First-principles data

Within PET-MAD-S 1.6+D3(BJ) (machine-learned potential), ScInN2 (C2/m) is found to have a formation energy from the elements of -1.13 eV atom⁻¹. Na3H6TaO7 (R3) was studied in LDA (remark: doubtful), where its hole effective mass m<sub>h</sub>* harmonically averaged over directions equals 4.746 m₀. Within PBEsol, La<sub>2</sub>FeTiS<sub>6</sub> (Fm-3m) (4.5 GPa) is found to have a lattice parameter a of 8.964 angstrom, a density of 5.292 g/cm^3, an avg. NN distance r<sub>NN</sub> of 2.386 angstrom, a minimum first-shell coordination distance d<sub>min</sub> of La of 3.170 angstrom, a longest La bond length in the first coordination shell of 3.170 angstrom and a relative volume change of -3.813 %. Within SevenNet-l3i5 (machine-learned potential), Ba2GaSbO6 (P4/mmm) (on the lattice of Ba2InSbO6) (remark: without LO-TO splitting) is found to have a highest Γ-point phonon frequency of 567 cm⁻¹. Within PBE, CoCuAl<sub>2</sub> (P4/mmm) (+1.5% axial strain along [100] at fixed cross-section) is found to have a calculated band gap E<sub>g</sub> of 0.00 eV. Within PBE, LuTiSi (P4/nmm) is found to have a density of states within about 0.2 eV of the Fermi energy of 0.892 states/eV per atom. Within PBE+D3(BJ), SnReS<sub>2</sub>Te<sub>2</sub> (P-6m2) is found to have a density of states within about 0.2 eV of the Fermi energy of 0.701 states/eV per atom. Within WC, HfTi<sub>3</sub>Nb<sub>2</sub>N<sub>6</sub> (P3m1) (4 GPa) is found to have a density of states within about 0.4 eV of the Fermi energy of 0.408 states/eV per atom. SnGeO<sub>4</sub> (I-4m2) (uniaxially strained by +1.2% along [001]) was studied in PET-OMAD-S (machine-learned potential) (remark: without LO-TO splitting), where its highest Γ-point phonon frequency equals 787 cm⁻¹. Within PBEsol, BaSrZr2O6 (Pmm2) (remark: doubtful: it includes the strain energy of another functional's geometry) is found to have a formation energy from the elements of -3.39 eV atom⁻¹. An isolated sheet of SnGePCl (under an in-plane biaxial strain of +2.25%) was studied in LAK (remark: doubtful), where its hole effective mass m<sub>h</sub>* harmonically averaged over directions equals 0.406 m₀. fcc Ir (Fm-3m) was studied in LDA, where its density of states within about 0.2 eV of the Fermi energy equals 0.860 states/eV per atom, its ⟨v<sub>F</sub>⟩ equals 8.377 10⁵ m/s, its polycrystalline shear modulus in the Voigt-Reuss-Hill approximation equals 243.4 GPa, its Hill-averaged Young's modulus equals 608.7 GPa, its elastic tensor component C<sub>11</sub> equals 649.1 GPa and its elastic tensor component C<sub>12</sub> equals 285.4 GPa. In the lab, Ir (Fm-3m) shows a shear modulus of 214 GPa, a Young's modulus of 524 GPa (annealed), a C11 of 580 GPa (single crystal, 300 K) and a C12 of 242 GPa (single crystal, 300 K).